Simulation summary

compound  space group  case  theory  remark  result  observed
In$_{5}$N$_{3}$Sb$_{2}$  R-3m  at the lattice parameters of In$_{5}$N$_{3}$As$_{2}$  HISS  -  average DOS within approximately ±0.2 eV of the Fermi level 0.194 states/eV per atom  -
cadmium cyanamide (CdCN$_{2}$)  I-4m2  -  r2SCAN  -  atomic volume 16.7 Å³/atom  CdCN2 (R-3m): volume 13.10 Å³/atom (diffraction)
HfPt$_{3}$B (hafnium platinum boride)  Pm-3m  at the lattice parameters of HfRh$_{3}$B  HSE06  without LO-TO splitting  highest-frequency Γ mode without LO–TO splitting 632 cm^-1  -
NiCuC$_{4}$N$_{4}$  Cmcm  -  r²SCAN+rVV10  -  atomic volume 14.5 Å³/atom  -
Mg3ZnO4  R-3m  -  PBEsol  -  formation enthalpy -2.46 eV per atom  -
Hf2AgNi  Amm2  -  HSE12s  -  computed energy band gap 0.00 eV  -
K$_{2}$AlInO$_{4}$ (potassium aluminum indium oxide)  P2/m  at the lattice parameters of K$_{2}$ScInO$_{4}$  HSE06  -  computed energy band gap 3.69 eV  -
Zr$_{2}$N$_{2}$S  I4/mmm  -  HSE06  -  computed direct gap E$_{g}$,dir 2.108 eV  -
Ba$_{2}$CaSbBr$_{2}$Cl  P4/mmm  -  HISS  -  computed direct gap E$_{g}$,dir 1.866 eV; directional harmonic mean hole mass ⟨1/m$_{h}$*⟩⁻¹ 0.328 m_0; isotropic shear modulus μ (Hill approximation) 16.14 GPa; E$_{Hill}$ 40.32 GPa; single-crystal elastic constant C11 58.69 GPa; single-crystal elastic constant C12 6.82 GPa  -
zinc-blende magnesium selenide  F-43m  -  r2SCAN  without LO-TO splitting  highest-frequency Γ mode without LO–TO splitting 272 cm^-1  -
Cs$_{2}$Sn$_{2}$Cl$_{5}$I  Amm2  -  HSE06  -  atomic volume 38.6 Å³/atom  -
MgCu2SiS2Se2  Fmm2  -  LDA  -  formation enthalpy -0.66 eV per atom  -
RuIrGeSi  P4mm  -  PBEsol+DMFT  -  largest persistent d-electron local moment in the paramagnet 0.047 μB; largest instantaneous d-shell magnetic moment 1.422 μB; quasiparticle mass enhancement 1/Z 1.053  -
Hf-V-In compound HfV$_{2}$In$_{4}$  I4/mmm  -  r2SCAN  -  atomic volume 19.2 Å³/atom  -
Sn$_{2}$CGe  I-42d  -  r2SCAN  -  atomic volume 21.6 Å³/atom  -
D03 triiron aluminide  -  -  PBEsol  -  atomic volume 11.3 Å³/atom  -
Cs$_{2}$P$_{2}$SO$_{5}$  Imm2  (001) biaxial strain, ε = +2%  r2SCAN  -  atomic volume 24.4 Å³/atom  -
LaRu$_{2}$SiAs  I4mm  -  HSE06  -  average DOS within approximately ±0.2 eV of the Fermi level 0.330 states/eV per atom  -
zinc silicate-II  -  -  SOGGA11  -  atomic volume 11.9 Å³/atom  Zn2SiO4 (R-3): volume 12.42 Å³/atom (diffraction)
CdSbP  C2  +1% [100] uniaxial strain  PBEsol  -  strain energy 0.416 meV per atom; uniaxial stress (tension positive) 0.516 GPa  -
Ru2CuAl3  P4/mmm  -  HSE06  -  atomic volume 13.2 Å³/atom  -
HfTiNb$_{2}$Ge$_{2}$ (hafnium titanium niobium germanide)  I4mm  -  HSE06  -  wavenumber of the lowest-lying optical phonon at the Brillouin zone centre (negative if imaginary) 104.0 cm^-1  -
Sr$_{2}$MnSnO$_{6}$ (strontium manganese tin oxide)  I4/m  (001) biaxial strain, ε = -1.2%  PET-OMat-S (machine-learned potential)  -  strain energy 3.163 meV per atom; average in-plane normal stress (+ tensile, − compressive) -3.362 GPa  -
CaAgZnSi$_{2}$ (calcium silver zinc silicide)  I-4m2  (001) biaxial strain, ε = +3%  PBEsol  without LO-TO splitting  highest-frequency Γ mode without LO–TO splitting 454 cm^-1  -
Ta-Mo compound Ta$_{3}$Mo$_{5}$  P4/mmm  -  PBEsol  -  average DOS within approximately ±0.2 eV of the Fermi level 0.473 states/eV per atom; isotropic shear modulus μ (Hill approximation) 110.7 GPa; E$_{Hill}$ 290.1 GPa; single-crystal elastic constant C11 451.6 GPa; single-crystal elastic constant C12 153.0 GPa; single-crystal elastic constant C13 164.7 GPa  -
Ti-Zr compound TiZr  Pmma  -  PBEsol  -  atomic volume 19.6 Å³/atom  -
Ba$_{2}$N$_{2}$H  C2/c  (001) biaxial strain, ε = +2%  PBEsol  -  wavenumber of the lowest-lying optical phonon at the Brillouin zone centre (negative if imaginary) 60.25 cm^-1  -
Nb$_{3}$WC$_{2}$N$_{2}$  Pmm2  -  HSE06  -  computed energy band gap 0.00 eV  -
LaAuSe$_{2}$ (lanthanum gold selenide)  C2/m  -  r2SCAN  -  wavenumber of the lowest-lying optical phonon at the Brillouin zone centre (negative if imaginary) 42.68 cm^-1; average electronic part of the relative permittivity 6.995; direction-averaged n(0) 2.645  -
Ti-Cr compound Ti$_{5}$Cr  P-1  -  HSE06  -  wavenumber of the lowest-lying optical phonon at the Brillouin zone centre (negative if imaginary) 114.3 cm^-1  -
cubic sodium tetraselenophosphate  -  -  PET-OMAD-S+D3(BJ) (machine-learned potential)  -  formation enthalpy -0.76 eV per atom  -
LiCdPSe$_{4}$  I-4  -  r2SCAN  -  static dielectric constant ε$_{0}$ 8.6  -